Computed values

monoclinic SrIn₂Cl₄ (C2/m, No. 12) by r2SCAN+rVV10 -> ΔH_f -1.8 eV atom⁻¹
rhombohedral Ti₈C₅O₃ (R3̄m, No. 166) by DFT-r2SCAN -> ΔH_f -1.7 eV atom⁻¹
tetragonal LaY₂Al (P4/mmm, No. 123) by DFT-r2SCAN -> ΔH_f -0.2 eV atom⁻¹
monoclinic rubidium triborate (RbB₃O₅) (C2/c, No. 15) by DFT-r2SCAN -> ΔH_f -2.6 eV atom⁻¹
orthorhombic BaSrCaWO₆ (P222, No. 16) by DFT-r2SCAN -> ΔH_f -3.0 eV atom⁻¹
tetragonal Au₂PdGa (P4/mmm, No. 123) by DFT-r2SCAN -> ΔH_f -0.2 eV atom⁻¹
orthorhombic ScCoGa₄ (Cmcm, No. 63) by DFT-r2SCAN -> ΔH_f -0.4 eV atom⁻¹
Tm2Mo2C3 (C2/m) by DFT-r2SCAN -> ΔH_f -0.5 eV atom⁻¹
Ba4Ir2Ga3 (C2/m) by DFT-r2SCAN -> ΔH_f -0.4 eV atom⁻¹
orthorhombic BaCu₅Ga₂ (Immm, No. 71) by DFT-r2SCAN -> ΔH_f 0.0 eV atom⁻¹
tetragonal CaMn₄Ga₈ (I4/mmm, No. 139) by DFT-r2SCAN -> ΔH_f -0.3 eV atom⁻¹
hexagonal YPt₃ (P6₃/mmc, No. 194) by DFT-r2SCAN -> ΔH_f -1.0 eV atom⁻¹; vs experiment: YPt3 (Pm-3m): formation enthalpy -348 kJ/mol (give or take 0.021, by direct synthesis calorimetry)
orthorhombic La₂YCuS₅ (Pnma, No. 62) by DFT-r2SCAN -> ΔH_f -2.1 eV atom⁻¹
Sc2Ni9Cu (P4/mmm) by DFT-r2SCAN -> ΔH_f -0.2 eV atom⁻¹
monoclinic KBa₂TeO₆ (P2₁/c, No. 14) by DFT-r2SCAN -> ΔH_f -2.1 eV atom⁻¹
ZnGe2F6 (C2/c) by DFT-r2SCAN -> ΔH_f -2.2 eV atom⁻¹